Task: estimate the MS2 result for γ-CuI in F-43m.
Answer: lattice parameter along the a axis 5.971 Å
Measurements on it find a = 6.05 Å.

Task: estimate the DFT-r2SCAN result for Dy2O3 in Ia-3.
Answer: lattice parameter along the a axis 10.598 Å
As measured, Dy2O3 (Ia-3) has a = 10.65 Å (D5_3 (bixbyite type), diffraction).

Task: estimate the vdW-DF-cx result for La2Zr2O7 in Fd-3m.
Answer: lattice parameter along the a axis 10.762 Å
In the lab, it shows a = 10.808 Å (diffraction).

Task: estimate the vdW-DF3-opt2 result for Nb in Im-3m.
Answer: lattice parameter along the a axis 3.288 Å
Experimentally, Nb (Im-3m) has a = 3.3 Å (body-centred cubic, 300 K, X-ray diffraction).

Task: estimate the MS2 result for AlB2-type ZrB2.
Answer: lattice parameter along the a axis 3.148 Å and lattice constant c 3.556 Å
In experiments on it, a = 3.169, c = 3.532 Å (C32).

Q: What does r2SCAN+D3 give for LiMgVO4 in No. 63?
A: The lattice parameter along the a axis is 5.597 Å, the unit-cell parameter b is 8.533 Å and the lattice constant c is 6.183 Å.
Measurements on LiMgVO4 (Cmcm) find a = 5.628, b = 8.612, c = 6.238 Å (293 K, diffraction, on the paper's own axes).

Q: What does LAK give for Cs5P5Se12 in P-4?
A: The lattice parameter along the a axis is 14.256 Å and the lattice constant c is 7.631 Å.
In the lab, Cs5P5Se12 (P-4) shows a = 13.968, c = 7.546 Å (292 K, diffraction).

Task: estimate the revPBE result for HgSO4 in No. 31 (remark: it relaxed far from the starting structure).
Answer: lattice parameter along the a axis 6.409 Å, unit-cell parameter b 6.157 Å and lattice constant c 5.647 Å
In experiments on HgSO4 (Pmn21), a = 6.581, b = 4.785, c = 4.821 Å (diffraction, on the paper's own axes).

Q: What does DFT-r2SCAN give for chalcopyrite CuAlS2?
A: The lattice parameter along the a axis is 5.295 Å and the lattice constant c is 10.485 Å.
When it is measured, a = 5.323 Å.

Task: estimate the r2SCAN+D4 result for A15 Zr3Au in No. 223.
Answer: lattice parameter along the a axis 5.498 Å
When it is measured, a = 5.482 Å (A15).

Q: What does vdW-DF-cx give for Li2In2SiS6 in No. 9?
A: The lattice parameter along the a axis is 12.065 Å, the unit-cell parameter b is 6.994 Å, the lattice constant c is 12.054 Å and the ∠(a, c) is 110.23 deg.
In experiments on Li2In2SiS6 (Cc), a = 12.074, b = 7.022, c = 12.08 Å (single crystal, 296 K, single-crystal diffraction, on the paper's own axes).

Q: What does DFT-r2SCAN give for AgAsSe2 in R-3m?
A: The lattice parameter along the a axis is 3.892 Å and the lattice constant c is 19.619 Å.
In the lab, it shows a = 3.915, c = 20.376 Å (diffraction).

Q: What does r2SCAN+D3 give for α-GeSe in No. 62 (remark: D3 may have made this false)?
A: The lattice parameter along the a axis is 11.006 Å, the unit-cell parameter b is 3.790 Å and the lattice constant c is 4.591 Å.
When it is measured, a = 10.833, b = 3.836, c = 4.395 Å (orthorhombic alpha-GeSe, single crystal, 250.7 K, Pnma setting, single-crystal XRD, on the paper's own axes).

Q: What does DFT-r2SCAN give for beryllonite (NaBePO4)?
A: The lattice parameter along the a axis is 8.118 Å, the unit-cell parameter b is 7.787 Å, the lattice constant c is 16.316 Å and the ∠(a, c) is 119.78 deg.

Q: What does MS2 give for Al?
A: The lattice parameter along the a axis is 4.014 Å.
Experimentally, it has a = 4.049 Å (298 K).

Task: estimate the DFT-HSE06 result for CeSn3 in No. 221.
Answer: lattice parameter along the a axis 4.746 Å
As measured, it has a = 4.72 Å (cubic).

Q: What does HSE06+D3 give for K2CrO4 in No. 62?
A: The lattice parameter along the a axis is 7.560 Å, the unit-cell parameter b is 5.795 Å and the lattice constant c is 10.251 Å.
When it is measured, a = 7.663, b = 5.922, c = 10.388 Å (diffraction, on the paper's own axes).

Q: What does B3LYP give for fluorite-type AuIn2?
A: The lattice parameter along the a axis is 6.800 Å.
When it is measured, a = 6.5 Å (C1 (fluorite or antifluorite type)).

Q: What does DFT-HSE06 give for green phase BaTm2CuO5?
A: The lattice parameter along the a axis is 12.002 Å, the unit-cell parameter b is 5.588 Å and the lattice constant c is 7.057 Å.
In the lab, BaTm2CuO5 (Pnma) shows a = 12.095, b = 5.6, c = 7.06 Å (diffraction, on the paper's own axes).

Task: estimate the DFT-HSE06 result for cubic BaF2 in Fm-3m.
Answer: lattice parameter along the a axis 6.208 Å
Experiment gives it a = 6.2 Å (cubic, 300 K).

Task: estimate the vdW-DF-cx result for delafossite AgInO2.
Answer: lattice parameter along the a axis 3.283 Å and lattice constant c 18.922 Å
In experiments on it, a = 3.277, c = 18.878 Å (diffraction).

Q: What does DFT-PBEsol give for claudetite (As2O3)?
A: The lattice parameter along the a axis is 4.511 Å, the unit-cell parameter b is 12.813 Å, the lattice constant c is 6.724 Å and the ∠(a, c) is 126.22 deg.
When it is measured, a = 4.546, b = 13.001 Å (X-ray diffraction, on the paper's own axes).

Q: What does AM05 give for alpha-V2O5?
A: The lattice parameter along the a axis is 3.543 Å, the unit-cell parameter b is 11.389 Å and the lattice constant c is 4.920 Å.
Experiment gives it a = 11.52 Å (oP14, on the paper's own axes).

Task: estimate the HSEsol result for monoclinic SrAl2O4.
Answer: lattice parameter along the a axis 5.130 Å, unit-cell parameter b 8.744 Å, lattice constant c 8.381 Å and ∠(a, c) 93.59 deg
Experimentally, SrAl2O4 (P21) has a = 8.447, b = 8.816, c = 5.163 Å (diffraction, on the paper's own axes).